Calculated properties

Q: What does PET-MAD-S 1.6 (machine-learned potential) give for AgGa3P2Se2 [P-4m2]?
A: The bulk modulus is 64 GPa.

Task: estimate the PET-OMat-S (machine-learned potential) result for Ba2Co3Rh3Pb4 [P6/mmm] (1:1 superlattice).
Answer: formation energy 0.1 eV per atom

Task: estimate the r2SCAN result for Mo2IrCo [I4/mmm].
Answer: volume 14 Å³ per atom

Task: estimate the RPA@r2SCAN result for CaSn2S3 [P-3m1].
Answer: formation energy -1.1 eV per atom

Q: What does HISS give for BaCo3Pb2 [P6/mmm] (remark: doubtful: the cell isn't fully relaxed)?
A: The computed band gap is 0.0 eV.

Q: What does HSE06 give for Th2SnPbS6 [Pm] (1 + 1 superlattice)?
A: The mean distance from Sn to its 6 nearest neighbours is 2.931 Å and the mean distance from Pb to its 6 nearest neighbours is 2.962 Å.

Q: What does HSEsol give for B19 TiAu [Pmma]?
A: The magnetic moment is 0.6 μB per atom.

Task: estimate the HSE06 result for Ni2In3 [P-3m1].
Answer: volume 18 Å³ per atom
When Ni2In3 (P-3m1) is measured, the volume is 17.65 Å³/atom (diffraction).

Q: What does r2SCAN give for HgZnS2 [Cm]?
A: The electron effective mass is 0.11 electron masses.

Task: estimate the vdW-DF result for Rb2Sn2AsBi [P3m1].
Answer: formation energy -0.4 eV per atom

Q: What does PET-MAD-S 1.6+D3(BJ) (machine-learned potential) give for a nanosheet of Te2As2S (bilayer, 180° twist, Te on top of S)?
A: The binding energy of the two layers is 0.341 J/m².

Q: What does PBEsol give for YSc2Pd3 [P4/mmm]?
A: The formation energy is -0.9 eV per atom.

Q: What does PBEsol give for CrRh5 [P4/mmm]?
A: The volume is 13 Å³ per atom.

Task: estimate the HSE06 result for MgHfNbC [P2/m] (1:1 superlattice).
Answer: volume 17 Å³ per atom

Task: estimate the PBEsol result for ZrSnS2Se2 [Cc].
Answer: formation energy -0.9 eV per atom

Task: estimate the HSEsol result for PdCuTe4 [P2/m].
Answer: computed band gap 0.0 eV